r2SCAN+rVV10 predicts that the magnesium nickel zinc germanide MgNi4Zn5Ge2 (#74) has an atomic volume of 13.1 Å3/atom.
DFT-r2SCAN gives the nickel copper oxide Ni10Cu8O (#164) an atomic volume of 11.0 Å3/atom.
DFT-r2SCAN gives CeB2 (P6/mmm) an atomic volume of 12.3 Å3/atom.
DFT-r2SCAN gives Sn7Ge9O24 (#146) an atomic volume of 15.3 Å3/atom.
DFT-r2SCAN predicts that intermetallic Mn3FeCo4 (#123) has an atomic volume of 11.5 Å3/atom.
r2SCAN+rVV10 gives the cesium sodium uranium sulfide CsNaUS3 (#63) an atomic volume of 28.5 Å3/atom.
r2SCAN+U predicts that molybdenum dioxide (#60) has an atomic volume of 11.5 Å3/atom. Experiment gives MoO2 (P21/c) a volume of 10.96 Å³/atom (diffraction).
DFT-r2SCAN gives Ba3Ti3O6(BO3)2 (#189) an atomic volume of 12.8 Å3/atom. In experiments on it, the volume is 13.03 Å³/atom (diffraction).
DFT-r2SCAN gives ThNi2P2 (P4/nmm) an atomic volume of 15.1 Å3/atom.
DFT-r2SCAN gives Lu2Co3CuB4 (P-4m2) an atomic volume of 10.9 Å3/atom.
r2SCAN+rVV10 predicts that W3Te2S4 (#15) has an atomic volume of 21.0 Å3/atom.
DFT-r2SCAN gives TiGe3O8 (P21/c) an atomic volume of 9.6 Å3/atom.
DFT-r2SCAN predicts that intermetallic CuAu (#12) has an atomic volume of 14.6 Å3/atom. In the lab, CuAu (P4/mmm) shows a volume of 14.39 Å³/atom (diffraction).
r2SCAN+rVV10 gives the copper rhenium chloride Cu2ReCl6 (#34) an atomic volume of 21.5 Å3/atom.
DFT-r2SCAN predicts that the aluminum rhodium oxide Al3RhO6 (#146) has an atomic volume of 9.0 Å3/atom.
DFT-r2SCAN predicts that MgHf(BO3)2 (#148) has an atomic volume of 9.8 Å3/atom.
DFT-r2SCAN predicts that trinickel boride (#82) has an atomic volume of 9.1 Å3/atom. Experiment gives Ni3B (Pnma) a volume of 9.48 Å³/atom (293 K, diffraction).
r2SCAN+rVV10 predicts that the magnesium aluminum telluride MgAl2Te4 (#39) has an atomic volume of 32.2 Å3/atom.
DFT-r2SCAN predicts that the lanthanum hafnium tantalum oxide LaHfTaO6 (#26) has an atomic volume of 13.4 Å3/atom.
DFT-r2SCAN gives the nickel indium tin sulfide Ni3InSnS2 (#166) an atomic volume of 16.2 Å3/atom.
DFT-r2SCAN gives the cobalt tin telluride CoSnTe (#61) an atomic volume of 20.3 Å3/atom.
r2SCAN+rVV10 predicts that actinium phosphide (#225) has an atomic volume of 31.1 Å3/atom.
DFT-r2SCAN gives LiNi2SbTe2 (#194) an atomic volume of 20.1 Å3/atom.
DFT-r2SCAN gives Fe2CoIr (Fm-3m) an atomic volume of 12.7 Å3/atom.